Computed values

r2SCAN run on Na2IrF6 (space group P-31m), +1% biaxial strain in the (0001) plane, other dimensions held finished: net magnetization = 0.11 Bohr magnetons per atom
r2SCAN run on NiFeRh₄Zr₂ (space group Cmmm) finished: net magnetization = 0.61 Bohr magnetons per atom
HLE17 run on Ag₃Co₅ (space group P3m1), ferromagnetically ordered finished: net magnetization = 1.06 Bohr magnetons per atom
WC run on Ag₃FeF₇ (space group Cmmm) finished: net magnetization = 0.36 Bohr magnetons per atom
LDA run on Co₂NpGe₂ (space group I4/mmm) finished: net magnetization = 0.79 Bohr magnetons per atom
PBEsol run on vanadium(II) sulfide (space group P6₃mc), 90° spin spiral finished: net magnetization = 0.00 Bohr magnetons per atom
r2SCAN run on VCaB₃O₇ (space group Cmme) finished: net magnetization = 0.00 Bohr magnetons per atom
r2SCAN run on PbCoRhTi (space group R3m) finished: net magnetization = 0.00 Bohr magnetons per atom
LAK run on Cu₂Ni₉Fe (space group P4/mmm), uniaxial [001] strain of +2.4% finished: net magnetization = 0.76 Bohr magnetons per atom
PBEsol run on PdPtCoFe (space group Pmmm), with the lattice vectors of FeCoPtNi finished: net magnetization = 1.30 Bohr magnetons per atom
PBEsol run on H₄Pb₂CuO₄Br₂ (space group P4mm), with the lattice vectors of H₄Pb₂CuO₄Cl₂ finished: net magnetization = 0.08 Bohr magnetons per atom
r2SCAN run on 2H-copper(I) chromite, biaxially strained by +1.5% in the (0001) plane, cell otherwise fixed finished: net magnetization = 0.75 Bohr magnetons per atom
BEEF-vdW run on CuPt₆Fe (space group I4/mmm) finished: net magnetization = 0.00 Bohr magnetons per atom; vs experiment: CuPt6Fe (alloy, Pm-3m): saturation moment per atom 0.5125 μB (5 K, SQUID magnetization at 5 T)
PBEsol run on Ni₂PtMnN (space group P4/mmm), 120° spin spiral finished: net magnetization = 0.00 Bohr magnetons per atom
MGGAC run on Al₅Fe₆Mn (space group Cmmm) finished: net magnetization = 1.20 Bohr magnetons per atom
rev-vdW-DF2 run on Sn₂VHfS₈ (space group P3m1), -0.5% biaxial strain parallel to (0001) finished: net magnetization = 0.08 Bohr magnetons per atom